compound; symmetry; system; experiment; method; mean atomic volume [Å³ per atom]
Al₆Co₅Pt; Cmmm, orthorhombic; 8 GPa; -; PET-OMat-S (machine-learned potential); 11.7
PbSnCdSe3; I4mm; -; -; PBEsol; 25.9
Au₂Ca₃Sb₄Zn₂; P3̄m1, trigonal; +2.4% biaxial strain parallel to (0001); -; PBEsol; 25.4
O₂V; Pnma, orthorhombic; -; O2V (P21/c): volume 9.84 Å³/atom (diffraction); PBEsol; 15.6
ClLiO₂; Cmcm, orthorhombic; -; ClLiO2 (P42/ncm): volume 14.35 Å³/atom (293 K, diffraction); HSE06+D3(BJ); 13.4
μ-Co₆Ta₇; -; 6 GPa; -; PET-MAD-S 1.6 (machine-learned potential); 13.7
Cu₄ScSr₂YZn₄; C2/m, monoclinic; -; -; r2SCAN; 20.6
AgPt₂Sc; P4/mmm, tetragonal; -; -; PBEsol; 15.9
As₃Mg₂PSn₂; Pm, monoclinic; -; -; MACE-MPA-0 (machine-learned potential); 27.7
chalcopyrite AgAlSe₂; I4̄2d, tetragonal; -0.5% strain applied along the [001] axis; unstrained AgAlSe2 (I-42d): volume 23.83 Å³/atom (diffraction); WC; 24.1
In₂LiZn; R3̄m, rhombohedral; -; -; PBEsol; 20.3
AlCuZr; Imma, orthorhombic; -; -; PBEsol; 15.9